Ge2STe in P21/m was studied in r²SCAN, where its formation energy from the elements equals -0.09 eV atom⁻¹.

Mn3Al2B2 in Cmmm was studied in PET-OMat-S (machine-learned potential), where its formation energy from the elements equals -0.44 eV atom⁻¹.

Cu6ZnCdSn4O12 in I4mm was studied in SevenNet-l3i5 (machine-learned potential) (remark: doubtful: it includes the strain energy of another functional's geometry), where its formation energy from the elements equals -0.78 eV atom⁻¹.

Within GGA-PBEsol, La2Pd3PtAgGa3 in Cm is found to have a formation energy from the elements of -0.76 eV atom⁻¹.

rhombohedral Sr2IrZn in R3m was studied in HSE (remark: doubtful: it includes the strain energy of another functional's geometry), where its formation energy from the elements equals -0.30 eV atom⁻¹.

Within r²SCAN, hexagonal Rh3Cu in P-6m2 is found to have a formation energy from the elements of 0.07 eV atom⁻¹.

Within WC, rhombohedral Rb3Ag3As2 in R-3m is found to have a formation energy from the elements of -0.37 eV atom⁻¹.

tetragonal Ti4Nb3WCu4 in I4mm was studied in PET-OMat-S (machine-learned potential), where its formation energy from the elements equals -0.09 eV atom⁻¹.

Within r2SCAN+D3(BJ), a sheet of HfSn4SSe9 in Cm (1 layer) is found to have a formation energy from the elements of -0.57 eV atom⁻¹.

Within PET-OMat-S (machine-learned potential), tetragonal Ti2MoMn3 in P4/mmm is found to have a formation energy from the elements of -0.25 eV atom⁻¹.

Within r²SCAN, Cd4Sn4SeS5Te2 in I4mm is found to have a formation energy from the elements of -0.44 eV atom⁻¹.

Within r2SCAN+rVV10, triclinic FeGe3 in P-1 (remark: doubtful: it includes the strain energy of another functional's geometry) is found to have a formation energy from the elements of 0.22 eV atom⁻¹.

Within r2SCAN+D3(BJ), Li2ThBr6 in P-31m is found to have a formation energy from the elements of -2.06 eV atom⁻¹.

tetragonal LaCoAs2 in P4/nmm was studied in HSE (remark: doubtful: it includes the strain energy of another functional's geometry), where its formation energy from the elements equals -0.86 eV atom⁻¹.

Within GGA-PBEsol, trigonal Mo3Co2NiSi3 in P3m1 is found to have a formation energy from the elements of -0.04 eV atom⁻¹.

Within rev-vdW-DF2, rhombohedral Ge6SnTe8 in R-3 is found to have a formation energy from the elements of -0.03 eV atom⁻¹.

tetragonal RbCaCl3 in P4/mbm was studied in LAK (remark: doubtful: it includes the strain energy of another functional's geometry), where its formation energy from the elements equals -2.64 eV atom⁻¹.

Within r2SCAN-L, monoclinic TaW2S4Te2 in Cm (remark: doubtful: it includes the strain energy of another functional's geometry) is found to have a formation energy from the elements of -0.69 eV atom⁻¹.

Within r²SCAN, monoclinic WMoSiGe3 in Cm is found to have a formation energy from the elements of -0.07 eV atom⁻¹.

Within HSE, YRu2GeSi in I4mm (remark: doubtful: it includes the strain energy of another functional's geometry) is found to have a formation energy from the elements of -0.95 eV atom⁻¹.

Within HSE, monoclinic Zn3CdSi4As8 in C2 is found to have a formation energy from the elements of -0.26 eV atom⁻¹.

In the lab, PrCd2 (P6/mmm) shows a formation enthalpy of -138 kJ/mol (powder, 298 K, solution calorimetry in liquid Sn). Within r²SCAN, hexagonal PrCd2 in P6/mmm (remark: doubtful: it relaxed to a cell whose proportions differ from the given one's by over 8%) is found to have a formation energy from the elements of -0.52 eV atom⁻¹.

orthorhombic Hf2O in Pnnm was studied in r2SCAN+D3(BJ), where its formation energy from the elements equals -1.92 eV atom⁻¹.

Within optB86b-vdW, rhombohedral Sc2Co3Al in R-3m (remark: doubtful: it includes the strain energy of another functional's geometry) is found to have a formation energy from the elements of -0.45 eV atom⁻¹.